Crystal & Space group & Case & Functional & Remark & Highest zone-center phonon frequency [cm⁻¹] & experimental value \\
\hline
orthorhombic HgMgSe$_2$ & Pmc2$_1$, no. 26 & (001) in-plane biaxial strain of +3.6% & DFT-LDA & without LO-TO splitting & 269 & - \\
tetragonal La$_2$SnSe & P4/mmm, no. 123 & - & MACE-MPA-0 (machine-learned potential) & without LO-TO splitting & 133 & - \\
MgHgTe2 & P-4m2 & +1% biaxial strain in the (001) plane & DFT (PBEsol) & without LO-TO splitting & 244 & - \\
cubic AlN & F-43m, no. 216 & - & r2SCAN meta-GGA & without LO-TO splitting & 664 & AlN (F-43m): highest zone-centre phonon = 646 cm⁻¹ (film, infrared spectroscopic ellipsometry) \\